formula; symmetry; functional; result; experiment
cubic CsBa2Pd2Si15; F-43m, No. 216; Meep, on r2SCAN; "wire-grid extinction ratio at 365 nm 48.9 dB; wire-grid transmittance at 365 nm 60 %"; -
SiP2; Pnma; HSE06 hybrid DFT; volume 20.7 Å³ per atom; SiP2 (Pa-3): volume 15.28 Å³/atom (diffraction)